Calculated properties

formula & symmetry & system & theory & remark & result & measured \\
\hline
tungsten (W) & - & - & r2SCAN meta-GGA & - & average volume per atom 15.9 Å³ per atom & volume = 15.85 Å³/atom (298 K, diffraction) \\
Ga6Sn & P4/nbm, no. 125 & - & HSE06 hybrid DFT & doubtful & density of states within about 0.4 eV of the Fermi energy 0.332 states/eV per atom & - \\
digallium triselenide (Ga2Se3) & I4_1md, no. 109 & neutral vacancy on the Se sublattice (3-fold site), 40-atom cell & HSE06 hybrid DFT & - & average outward relaxation of the first-neighbor shell around the defect 0.051 angstrom; largest displacement magnitude among host-lattice atoms 1.064 angstrom & - \\
BaMg2Si2 & I4/mmm, no. 139 & - & HSE06 hybrid DFT & - & density of states within about 0.2 eV of the Fermi energy 0.122 states/eV per atom & - \\